## Pb3ZrTi2O9 in Cm, +0.5% biaxial strain in the (001) plane
PBEsol results
mean atomic volume: 13.2 A^3/atom

## ordered Ge$_{0.125}$Si$_{0.875}$ in P$\bar{4}$3m
r2SCANh results
computed energy gap: 1.04 eV

## InNbS$_{4}$ (indium niobium sulfide) in R$\bar{3}$m
PBE results
remark: doubtful: it includes the strain energy of another functional's geometry
heat of formation: -0.50 eV atom⁻¹

## TiWN (titanium tungsten nitride) in P31m, +1.2% (0001) biaxial strain
PBE results
out-of-plane strain ε$_{⊥}$ for the (0001) orientation: -0.943 %

## RuCs₂Cl₆ in Fm-3m, cubic
PBEsol results
incompressibility: 13 GPa

## NbFeB in P-62m
revPBE results
remark: doubtful
total magnetic moment per atom: 0.06 Bohr magnetons per atom

## Li$_{2}$TaNbO$_{6}$ (lithium tantalum niobium oxide) in C2/m
PBEsol results
ΔE relative to the C2 configuration: -0.614 meV per atom

## InNbS$_{3}$ (indium niobium sulfide), isolated sheet
LDA results
remark: doubtful
average DOS within approximately ±0.2 eV of the Fermi level: 0.366 states/eV per atom

## RbAgIn2Br8 in P-1, at 4 GPa
HSE06@PBE results
computed energy gap: 2.12 eV

## intermetallic Au$_{2}$PdIn in P4/mmm
PBEsol results
frequency of the lowest Γ-point optical mode (negative values denote imaginary frequencies): 76.82 cm-1

## β-CuPd, -2% (001) biaxial strain
revPBE results
remark: doubtful
average DOS within approximately ±0.2 eV of the Fermi level: 0.695 states/eV per atom
mean in-plane stress σ$_{∥}$ (positive = tensile): -1.268 GPa

## monoclinic BaBiO3 in C2/m, +1% biaxial strain in the (001) plane
SevenNet-0 (machine-learned potential) results
energy relative to the unstrained structure: 1.643 meV per atom
mean in-plane stress σ$_{∥}$ (positive = tensile): 1.511 GPa

## Hf$_{2}$Zr$_{5}$CN$_{6}$ in Cm
PBEsol results
average DOS within approximately ±0.4 eV of the Fermi level: 0.293 states/eV per atom

## InBN$_{2}$ in P$\bar{6}$m2
r2SCAN+rVV10 results
average DOS within approximately ±0.2 eV of the Fermi level: 0.103 states/eV per atom

## intermetallic PtCuAl$_{3}$ in P3m1, +1% (0001) biaxial strain
PBE results
unit-cell edge length a: 4.282 angstrom
c: 5.049 angstrom
ρ: 7.032 g cm⁻³
mean NN distance: 2.492 angstrom
shortest bond length from Al to its first coordination sphere: 2.454 angstrom
longest Al–neighbour distance in the first coordination sphere: 3.121 angstrom

## cubic CaHfO$_{3}$
revTPSS results
computed smallest direct gap: 4.138 eV

## Pb3SnTi2O9 in P4mm
LAK results
remark: doubtful: it relaxed to a cell whose proportions differ from the given one's by over 8%
computed smallest direct gap: 3.204 eV

## Hg8SSe3Te4 in C2/m
PBEsol results
ρ: 10.06 g cm⁻³
mean NN distance: 2.851 angstrom
unit-cell edge length a: 14.31 angstrom
b-axis length: 8.219 angstrom
c: 7.071 angstrom
β (conventional cell): 109.0 degrees

## Ag3In3Sn2 in Pmm2, at 1 GPa
PBE results
average DOS within approximately ±0.2 eV of the Fermi level: 0.369 states/eV per atom

## Mn$_{2}$AlB$_{2}$ MAB phase in Cmmm, -1.6% uniaxial strain parallel to [100]
PET-OMat-S (machine-learned potential) results
mean atomic volume: 9.0 A^3/atom
measured: unstrained Mn2AlB2 (Cmmm): volume 9.35 Å³/atom (diffraction)

## Cs2PtCl6 in Fm-3m
PBE results
frequency of the lowest Γ-point optical mode (negative values denote imaginary frequencies): 42.34 cm-1
average ε$_{∞}$: 2.920
polarization-averaged long-wavelength refractive index: 1.709
refractive index difference n$_{e}$ − n$_{o}$: 0.000
measured: refractive index 1.757 (cubic I1_1, at 589 nm)

## Sr$_{2}$CuWSe$_{6}$ (strontium copper tungsten selenide) in Fm$\bar{3}$m
PET-OMAD-S (machine-learned potential) results
incompressibility: 65 GPa

## NbWSi4 in Amm2, -1.2% biaxial strain in the (010) plane
PET-OMAD-S (machine-learned potential) results
mean atomic volume: 13.8 A^3/atom

## intermetallic Ni$_{2}$AuIn$_{3}$ in Cccm, P = 7.5 GPa
SevenNet-l3i5 (machine-learned potential) results
mean atomic volume: 18.3 A^3/atom